Computed values

Q: What does HISS give for a 2D slab of USbAsO6 (+2% biaxial strain in its plane) (remark: doubtful)?
A: The electron affinity is 2.80 eV.

Task: estimate the r²SCAN result for Cu2Sb-type MnAlGe [P4/nmm] (-0.75% biaxial strain in the (001) plane).
Answer: density of states within about 0.2 eV of the Fermi level 0.325 states/eV per atom, spin polarisation near the Fermi level 32.80 % and largest spin moment on one atom 2.264 μB
Experiment gives unstrained MnAlGe (P4/nmm) an ordered moment of 1.4 μB (powder, for Mn, neutron diffraction).